Computed values

1. Cd5S4Se (Cm): HSE06 calculated direct gap E_g,dir 1.883 eV
2. SnB2TiS6 (R-3), -0.5% biaxial strain in the (0001) plane: GLLB-SC calculated direct gap E_g,dir 1.041 eV
3. AlCuSe2 (P4_2/m): HSE06 calculated direct gap E_g,dir 4.101 eV [experimental value: AlCuSe2 (chalcopyrite, I-42d): band gap = 2.7 eV (direct)]
4. NaK2P (F-43m): PBE0-1/3 calculated direct gap E_g,dir 2.792 eV
5. InB4P4Sb (I-4), on the lattice of GaB4P4Sb: HISS calculated direct gap E_g,dir 2.499 eV
6. alpha-PbO2-type SnO2, +2.4% (001) biaxial strain, out-of-plane dimension fixed: HSE12 calculated direct gap E_g,dir 3.136 eV [experimental value: SnO2 (Pbcn): band gap = 3.74 eV (film, optical transmission)]
7. SnO (Pmn21): LDA calculated direct gap E_g,dir 2.031 eV [experimental value: SnO (P4/nmm): smallest direct gap = 2.27 eV]
8. La2SeO5 (Aem2): HISS+SOC calculated direct gap E_g,dir 5.417 eV
9. AlInSc2N4 (R-3m), (0001) biaxial strain, ε = +0.75%: DD-r2SCANH calculated direct gap E_g,dir 3.442 eV
10. CsAu2RhCl6 (R-3), at 6 GPa: N12-SX calculated direct gap E_g,dir 2.805 eV
11. Al5GaPAs5 (P3m1), (0001) biaxial strain, ε = +1.2%: SCAN calculated direct gap E_g,dir 1.492 eV
12. Sr2TeBr2 (R-3m): DD-RSH-CAM calculated direct gap E_g,dir 5.105 eV
13. 3R-MoSe2, +2.4% (0001) biaxial strain, out-of-plane dimension fixed: vdW-DF-cx calculated direct gap E_g,dir 1.283 eV [experimental value: unstrained MoSe2 (P63/mmc): smallest direct gap = 1.54 eV (spectroscopic ellipsometry)]
14. BN (Fmm2), sheared by +5.4% between the [001] and [010] axes: BEEF-vdW (remark: doubtful: it relaxed to a cell whose proportions differ from the given one's by over 8%) calculated direct gap E_g,dir 4.725 eV [experimental value: BN (hexagonal (h-BN), P63/mmc): smallest direct gap = 6.45 eV (film, doped, 300 K, photocurrent excitation spectroscopy)]
15. ZnAgPO4 (I-4), (001) biaxial strain, ε = -1.6%: r2SCAN+D3(BJ) calculated direct gap E_g,dir 2.878 eV
16. tungstenite (WS2) (P6_3/mmc), sheared by +2.4% between the [0001] and [11-20] axes: HSE06+D3(BJ) calculated direct gap E_g,dir 2.246 eV [experimental value: WS2 (P63/mmc): smallest direct gap = 1.97 eV (roughly, as the A exciton's energy, at an unstated temperature, by spectroscopic ellipsometry, on exfoliated multilayer flakes)]
17. GeSbSe3 (R-3): r2SCAN+D3(BJ) calculated direct gap E_g,dir 0.358 eV
18. orthorhombic TaLaO4, +2% [010] uniaxial strain, lateral dimensions fixed: AM05 calculated direct gap E_g,dir 3.585 eV
19. SiTe (Cmc2_1), (010) biaxial strain, ε = -3%: MN12-SX calculated direct gap E_g,dir 1.102 eV
20. BaBiO2Br (I4mm): B3PW91 calculated direct gap E_g,dir 3.914 eV
21. Al4GaN5 (Immm), under uniaxial strain of -1.5% in the [010] direction: TM calculated direct gap E_g,dir 3.578 eV
22. Mg2Zn2S3Te (P3m1): HSE06 calculated direct gap E_g,dir 1.143 eV
23. NaHS (Cmcm): HSE06 calculated direct gap E_g,dir 4.210 eV
24. antifluorite K2Te, +4.5% [001] uniaxial strain, lateral dimensions fixed: HSE06 calculated direct gap E_g,dir 2.811 eV, ΔE vs. the undeformed cell 6.522 meV per atom, uniaxial normal stress (compression negative) 1.020 GPa